Calculated properties

tetragonal GeO$_{2}$ (Pnnm starting model) was studied in r²SCAN+D3(BJ), where its relative energy (rutile phase = 0) equals 0.000 meV/atom. In the lab, unstrained FeCoPtNi (alloy, Fm-3m) shows a saturation moment per atom of 1.452 μB (50 K, isothermal magnetization). Within PW91, the Fe-Co-Pt-Ni compound FeCoPtNi (No. 47) (ε$_{biax}$ = -1.6% in the (001) plane) is found to have a total magnetic moment per atom of 1.4 Bohr magnetons per atom. Within DFT (PBE), the Ti-Cr-Ga-Al compound Ti$_{3}$CrGaAl$_{11}$ (No. 99) is found to have an enthalpy of formation of -0.3 eV per atom. Within DFT (PBE), potassium scandium mercury fluoride (KScHg$_{2}$F$_{8}$) (No. 8) is found to have a calculated minimum direct band gap of 2.616 eV. Within DFT (PBEsol), cesium lutetium hafnium oxide (CsLuHf$_{2}$O$_{6}$) (No. 25) is found to have an orientationally averaged effective hole mass (harmonic average) of 1.248 m0. Within DFT-LDA, the Co-Ag-Ga compound CoAgGa$_{2}$ (No. 38) (remark: doubtful: it includes the strain energy of another functional's geometry) is found to have an enthalpy of formation of 0.1 eV per atom. ordered Sn$_{0.25}$Ge$_{0.5}$Si$_{0.25}$O$_{2}$ (No. 47) (uniaxial [010] strain of +1%) was studied in DFT (PBE), where its first-shell Si bond distance (max.) equals 1.882 Å and its average lateral strain equals -0.131 %. GdY (R-3m) (on the lattice of LaY) was studied in WC, where its total magnetic moment per atom equals 3.7 Bohr magnetons per atom. Within DFT (PBE), GeSi$_{3}$C$_{3}$Sn (No. 8) (remark: doubtful: it includes the strain energy of another functional's geometry) is found to have an enthalpy of formation of 0.5 eV per atom. the Pd-Ni compound PdNi$_{3}$ (No. 65) was studied in DFT (PBE), where its DOS near E$_{F}$ (about ±0.2 eV) equals 1.583 states/eV per atom, its spin polarization near E$_{F}$ equals -78.88 % and its largest on-site spin moment equals 0.764 μ_B. ordered Hf$_{0.5}$Zr$_{0.5}$N (No. 187) was studied in DFT (PBEsol), where its average volume per atom equals 12 Å³ per atom. TiSiC$_{2}$ (No. 156) was studied in DFT-LDA, where its effective mass of electrons equals 0.89 m0. Within DFT-LDA, TaNbO5 (Pmm2) is found to have a calculated minimum direct band gap of 2.588 eV. FeGa2S4 (P-42m) was studied in DFT (PBEsol) (remark: not the ground state), where its total magnetic moment per atom equals 0.6 Bohr magnetons per atom. Within AM05, the Li-Tl-In compound Li$_{2}$TlIn (No. 216) is found to have an average volume per atom of 20 Å³ per atom. Within PET-MAD-S 1.6 (machine-learned potential), Pb$_{3}$STe$_{2}$ (No. 139) is found to have a C44 of 9.77 GPa. A two-dimensional (2D) nanosheet of ordered W$_{0.5}$Mo$_{0.5}$S$_{2}$ (isotropic in-plane strain of +1%) was studied in HSE06 hybrid DFT, where its calculated band-gap energy equals 2.2 eV. Within DFT (PBE), barium bismuth niobium oxide (Ba$_{2}$BiNbO$_{6}$) (No. 123) is found to have a lowest optical-branch frequency at the BZ center (negative for an imaginary mode) of -226.7 1/cm. Within DFT-LDA, barium cadmium manganese oxide (BaCdMn$_{2}$O$_{6}$) (No. 187) (remark: doubtful: it includes the strain energy of another functional's geometry) is found to have an enthalpy of formation of -2.1 eV per atom. iron telluride (Fe$_{2}$Te$_{3}$) (No. 163) was studied in r2SCAN meta-GGA, where its DOS near E$_{F}$ (about ±0.4 eV) equals 0.764 states/eV per atom, its spin polarization near E$_{F}$ equals -22.43 % and its largest on-site spin moment equals 2.580 μ_B. ordered Ga$_{0.5}$Al$_{0.5}$P (No. 156) was studied in DFT (PBEsol), where its ε$_{s}$ equals 12. lithium zinc boride (LiZn$_{3}$B) (No. 191) (under 6 GPa pressure) was studied in DFT (PBE) (remark: doubtful), where its DOS near E$_{F}$ (about ±0.2 eV) equals 0.237 states/eV per atom. When unstrained BN (hexagonal, AA' stacking, P63/mmc) is measured, the highest zone-centre phonon is 1366 cm⁻¹ (Raman spectroscopy). BN (No. 42) (+1.5% biaxial (010) strain at constant perpendicular cell length) was studied in rev-vdW-DF2 (remark: without LO-TO splitting), where its maximum zone-center phonon frequency (no LO-TO splitting) equals 1261 1/cm. ordered AlSb$_{0.25}$As$_{0.75}$ (No. 215) was studied in PET-OMAD-S (machine-learned potential) (remark: without LO-TO splitting), where its maximum zone-center phonon frequency (no LO-TO splitting) equals 375 1/cm. Within DFT (PBE), a two-dimensional (2D) nanosheet of tungsten telluride (WTe$_{2}$) is found to have an ionization potential of 4.7 eV. ordered PbS$_{0.5}$Se$_{0.5}$ (No. 166) (uniaxial [1-100] strain of -1%) was studied in DFT (PBE), where its lowest optical-branch frequency at the BZ center (negative for an imaginary mode) equals 33.42 1/cm. Within r2SCAN meta-GGA, AgCuAl (C2/m) (+3% biaxial strain in the (001) plane) is found to have a DOS near E$_{F}$ (about ±0.2 eV) of 0.226 states/eV per atom and a mean in-plane stress σ$_{∥}$ (positive = tensile) of -0.053 GPa. Within r²SCAN+rVV10, scandium gallium aluminum oxide (ScGa$_{2}$AlO$_{6}$) (No. 187) is found to have a Debye temperature derived from elastic moduli of 533.1 K. Within SevenNet-0 (machine-learned potential), ordered Mg$_{0.25}$Hg$_{0.5}$Zn$_{0.25}$Te (No. 25) (remark: without LO-TO splitting) is found to have a maximum zone-center phonon frequency (no LO-TO splitting) of 231 1/cm. ordered InTe$_{0.375}$Se$_{0.375}$S$_{0.25}$ (No. 6) was studied in SevenNet-l3i5+D3(BJ) (machine-learned potential), where its B$_{0}$ equals 25 GPa. titanium molybdenum nickel silicide (TiMo$_{2}$NiSi$_{4}$) (No. 6) (-3% axial strain along [100] at fixed cross-section) was studied in r²SCAN+rVV10, where its calculated band-gap energy equals 0.0 eV. Co3PtNi3 (R3m) (-1% uniaxial strain along [0001]) was studied in DFT (PBEsol), where its cell parameter a equals 2.547 Å, its lattice constant c equals 42.02 Å, its crystallographic density D$_{x}$ equals 11.57 g/cm³, its average nearest-neighbor distance equals 2.442 Å, its shortest center-to-vertex distance in the Ni coordination polyhedron equals 2.418 Å and its first-shell Ni bond distance (max.) equals 2.629 Å.